| crystal | space group | system | functional | remark | result | measured |
|---|---|---|---|---|---|---|
| LaAsTe | Pnma | (010) surface, 6.2 Å film | DFT-r2SCAN | - | electron work function 4.06 eV | - |
| cubic indium(III) arsenide | F-43m | - | PW91 | - | volume 29.4 Å^3/atom | volume 27.79 Å³/atom (diffraction) |
| body-centered cubic molybdenum | - | (110) face, 15.4 Å thick film | DFT-PBEsol | doubtful: it includes the strain energy of another functional's geometry | surface energy γ 3.20 J/m² | Mo (Im-3m): mean surface energy 1.96 J/m² (solid-vapor, at the melting point) |
| BaTaAu₄Al₄ | P4mm | neutral Au monovacancy (VAu) (site 1 of 3), supercell size: 30 atoms | DFT-PBE | - | mean outward NN displacement Δr around the defect -0.550 Å; largest atomic shift in the host crystal 1.015 Å | - |
| cotunnite-type calcium fluoride | - | (010) face, 7.1 Å thick film | HSEsol | - | electron affinity 1.07 eV | - |
| ordered Sb₂Se₁.₅Te₁.₅ | P1 | neutral Te-on-Se antisite (TeSe) (site 2 of 3), supercell size: 30 atoms | r2SCAN+D3(BJ) | - | mean outward NN displacement Δr around the defect 0.043 Å; largest atomic shift in the host crystal 0.089 Å | - |
| ordered Ta₀.₂₅Nb₀.₇₅N | P-6m2 | - | DFT-PBEsol | - | a 5.864 Å; c 2.860 Å | - |
| PbF2 | P212121 | (001) surface, 4.0 Å film | DFT-PBEsol | - | electron affinity 1.64 eV | - |
| ordered Al₀.₇₅Ga₀.₂₅As | P-43m | - | DFT-PBEsol | - | volume 22.9 Å^3/atom | - |
| ordered Sr₃Al₀.₅Ga₀.₅N₃ | P-6 | - | PBE+D3(BJ) | - | enthalpy of formation -0.83 eV/atom | - |
| NaAg₂Br₂I | P3m1 | - | DFT-PBEsol | - | calculated max. energy gap near EF 1.240 eV; calculated energy gap between occupied and unoccupied states 1.240 eV | - |
| PbGe₇ | P3m1 | neutral Ge monovacancy (VGe) (site 4 of 7), supercell size: 32 atoms | DFT-PBE | - | mean outward NN displacement Δr around the defect -0.608 Å; largest atomic shift in the host crystal 2.157 Å | - |
| HfTiCSi | Pmc2₁ | (010) face, 14.4 Å thick film | DFT (LDA) | - | electron work function 4.23 eV | - |
| chalcopyrite copper gallium selenide | I-42d | (110) face, 7.9 Å thick film | PET-MAD-S 1.6+D3(BJ) (machine-learned potential) | - | surface energy γ 0.59 J/m² | - |
| ordered Sb₂S₁.₅Te₁.₅ | - | neutral Te monovacancy (VTe) (site 2 of 3) in a sheet, supercell size: 20 atoms | DFT-r2SCAN | - | calculated energy gap between occupied and unoccupied states 0.319 eV | - |
| TiWTaC₃ | Imm2 | neutral W monovacancy (VW), supercell size: 30 atoms | DFT-PBEsol | - | mean outward NN displacement Δr around the defect 0.048 Å; largest atomic shift in the host crystal 0.113 Å | - |